Compound & Space group & System & Theory & Remark & Average volume per atom [A^3/atom] & expt. \\
\hline
C1 Si1 & I2_12_12_1 & +1% biaxial strain in the (001) plane & r²SCAN & - & 11 & unstrained C1 Si1 (R3m): volume 10.33 Å³/atom (diffraction) \\
Al2 Cu1 & Immm & - & r2SCAN-L & - & 14 & Al2 Cu1 (I4/mcm): volume 14.96 Å³/atom (diffraction) \\
InAl3N2Sb2 & R3m & - & PBEsol & - & 20 & - \\
Pd4S & P-421c & -1% uniaxial strain along [110] & r2SCAN+D3(BJ) & - & 15 & - \\
Nb1 Si2 Ti1 & C2/m & - & optB86b-vdW & - & 15 & - \\
TiO2(B) & C2/m & - & GFN1-xTB (tight binding) & - & 11 & TiO2 (P42/mnm): volume 10.40 Å³/atom (diffraction) \\
Cu1 Hf1 Pd1 & P4/nmm & - & HSE06 & - & 16 & - \\
C1 O3 Sr1 & Ama2 & - & HSE06 & - & 14 & C1 O3 Sr1 (Pnma): volume 12.84 Å³/atom (diffraction) \\
InGa3Te3S & P3m1 & +2% biaxial strain in the (0001) plane & HSE06+D3 & - & 31 & - \\
Cs4KH5 & R-3m & - & PET-OMAD-S (machine-learned potential) & - & 29 & - \\
Ba2Ga4TeSe7 & Pm & - & PET-OMat-S (machine-learned potential) & - & 31 & - \\
GaIn4P2As3 & Imm2 & - & HSE06 & - & 26 & - \\
Mg3 Mn1 O4 & Pm-3m & - & r2SCAN+rVV10 & - & 10 & - \\
Ba1 Ca1 O6 Sn2 & Imm2 & - & r²SCAN & - & 13 & - \\
Ag2 Pd1 Y3 & P-3m1 & - & r²SCAN & - & 23 & - \\
C4 Nb1 Zr3 & Cmmm & - & SCAN+rVV10 & - & 12 & - \\
Ag8 Au2 In1 Sb1 & C2/m & at 5 GPa & HSE06 & - & 18 & - \\
Hg1 Mg1 Te2 & Pmn2_1 & - & r²SCAN & - & 35 & - \\
Ag1 Ba2 C1 Co1 & P4/mmm & - & HSE12s+SOC & doubtful: the cells may be in different spin or electronic states, so their differences needn't come from the stated change & 26 & - \\
Br1 Ca1 N1 Sr1 & P2/m & - & rev-vdW-DF2 & - & 23 & - \\
Rb2TlPO4 & I-42m & - & PBEsol & - & 19 & - \\
delafossite CuInO2 & - & -1.5% uniaxial strain along [11-20] & AM05 & - & 14 & unstrained CuInO2 (R-3m): volume 13.60 Å³/atom (diffraction) \\
Si4 Ta1 Zr5 & P4/m & - & PBEsol & - & 18 & - \\
beta-Sn & I41/amd & -0.5% uniaxial strain along [001] & LDA & - & 26 & unstrained Sn (I41/amd): volume 27.05 Å³/atom (diffraction) \\